When CCd$_{3}$Ga in Pm-3m is calculated with DFT (PBE), the density of states within about 0.2 eV of the Fermi level is 0.373 states/eV per atom, the shear modulus (Hill average) is 11.37 GPa, the Young's modulus (Hill average) is 32.00 GPa, the elastic constant C11 is 70.69 GPa, the elastic constant C12 is 50.81 GPa and the elastic constant C44 is 12.44 GPa.
We ran DFT (PBE) on MgMnS2 in C2/m (remark: doubtful) and found that its mean electron effective mass is 1.00 electron masses.
When GaIn$_{2}$N$_{4}$Sc in Pm is calculated with DFT-LDA, the mean electron effective mass is 0.16 electron masses.
We ran HSE06@PBE on MoNa$_{2}$O$_{6}$Sn in R-3 and found that its theoretical band gap is 4.2 eV.
We ran DFT-LDA on F$_{2}$HfI$_{2}$ in Cmmm (external pressure of 0.5 GPa) and found that its mean electron effective mass is 1.10 electron masses.
When B2 AlRu in Pm-3m is calculated with DFT (PBEsol) (remark: without LO-TO splitting), the highest zone-center phonon frequency is 323 cm⁻¹.
When GeHfSiZr in Pmma is calculated with DFT (PBE), the formation energy is -0.5 eV per atom.
We ran PBE+D3(BJ) on H$_{4}$Mg$_{3}$O$_{5}$ in P-3m1 (uniaxial strain ε = +2.4% along [1-100]) and found that its volume is 8 Å³ per atom.
We ran PET-OMat-S (machine-learned potential) on ordered In$_{0.75}$Ga$_{0.25}$P in Cm (-1.5% (001) biaxial strain) and found that its energy relative to the unstrained cell is 4.085 meV/atom and its mean in-plane stress, positive in tension is -1.776 GPa.
We ran DFT (PBEsol) on Ag$_{3}$Cu$_{3}$SbSn in Pmm2 (external pressure of 16 GPa) and found that its lattice constant a is 4.345 Å, its lattice constant b is 5.582 Å, its lattice constant c is 4.842 Å, its density is 10.67 g/cm³, its mean distance to the nearest neighbour is 2.688 Å and its shortest distance from Ag to its first shell of neighbours is 2.672 Å.
When rhombohedral double perovskite Ba$_{2}$BiO$_{6}$Ta (-1% (0001) biaxial strain) is calculated with PET-OMAD-S (machine-learned potential), the energy relative to the unstrained cell is 2.150 meV/atom and the mean in-plane stress, positive in tension is -2.191 GPa.
We ran DFT-LDA on GaO$_{6}$Sc$_{3}$ in R3 and found that its density is 4.620 g/cm³, its mean distance to the nearest neighbour is 1.993 Å, its lattice constant a is 5.200 Å, its lattice constant c is 13.84 Å and its mean distance from the Sc site to its 6 nearest neighbours is 2.101 Å.
We ran DFT-LDA on SnSiO4 in P21/c and found that its hole mass (harmonic mean over directions) is 1.468 m_e.
When Fe$_{2}$Ge$_{2}$O$_{7}$Tl$_{2}$ in Ama2 is calculated with PBE+U, the net magnetic moment is 0.0 μB per atom.
We ran PW91 on Ba$_{3}$Hf$_{2}$O$_{9}$Zr in P-3m1 and found that its volume is 15 Å³ per atom.
We ran MACE-MPA-0+D3(BJ) (machine-learned potential) on ordered Ga$_{0.75}$Al$_{0.25}$As in P3m1 (uniaxial strain ε = +1.5% along [0001]) and found that its energy relative to the unstrained cell is 2.235 meV/atom and its uniaxial stress, positive in tension is 2.060 GPa.
We ran DFT (PBE) on BiCsSeTe in Pmm2 and found that its volume is 52 Å³ per atom.
When Hf2ZrTiO8 in P-42m (+1.6% uniaxial strain along [100]) is calculated with MACE-MPA-0+D3(BJ) (machine-learned potential), the volume is 11 Å³ per atom.
When Hf$_{2}$NS in Pmm2 is calculated with MACE-MPA-0 (machine-learned potential), the lowest optical phonon at the zone centre (negative if imaginary) is 93.12 cm⁻¹.
We ran rev-vdW-DF2 on Br$_{2}$Te in P4$_{2}$/mnm (external pressure of 2 GPa) (remark: doubtful: the gap is so narrow that the bands may be inverted) and found that its mean electron effective mass is 0.24 electron masses.
We ran DFT (PBE) on Cd2Zn2Se3Te in Pmm2 (+2.4% shear strain between [001] and [010]) and found that its mean distance to the nearest neighbour is 2.566 Å, its shortest distance from Te to its first shell of neighbours is 2.662 Å and its longest distance from Te to its first shell of neighbours is 2.815 Å.
When trigonal Se in P3$_{1}$21 is calculated with rev-vdW-DF2, the energy relative to the C2/m structure is -126.3 meV/atom.
When Al$_{4}$Cu$_{3}$Ni$_{5}$ in P3m1 (external pressure of 10 GPa) is calculated with DFT (PBE), the theoretical band gap is 0.0 eV.
We ran GLLB-SC on a two-dimensional crystal of HfO$_{2}$S$_{3}$SeZr and found that its theoretical band gap is 2.4 eV.
When layered LiO$_{2}$Ti is calculated with r2SCAN meta-GGA, the density of states within about 0.2 eV of the Fermi level is 0.401 states/eV per atom and the mean Fermi velocity is 3.808 10⁵ m/s.
When HfTaMoC3 in C2 is calculated with PET-MAD-S 1.6 (machine-learned potential), the volume is 11 Å³ per atom.
When FeMnNi$_{9}$Pt in P4mm is calculated with DFT (PBEsol), the density of states within about 0.4 eV of the Fermi level is 1.130 states/eV per atom, the spin polarisation near the Fermi level is -43.58 % and the largest spin moment on one atom is 3.261 μB.
We ran PBE+D3(BJ) on Sb$_{2}$Te$_{3}$ in R-3m and found that its volume is 31 Å³ per atom. As measured, it has a volume of 31.24 Å³/atom (diffraction).
When ordered Ta$_{0.25}$Nb$_{0.75}$C in Imm2 is calculated with revPBE, the formation energy is -0.2 eV per atom.
We ran rSCAN on InLi in Pm-3m and found that its density of states within about 0.2 eV of the Fermi level is 0.279 states/eV per atom and its mean Fermi velocity is 12.95 10⁵ m/s.
We ran DFT (PBE) on CaO$_{4}$SrTi in I4mm (-3% (001) biaxial strain) and found that its theoretical band gap is 2.2 eV.
When CrFe$_{2}$O$_{4}$ in Imma is calculated with vdW-DF-cx, the net magnetic moment is 0.3 μB per atom. As measured, CrFe2O4 (Fd-3m) has a saturation moment per atom of 0.286 μB.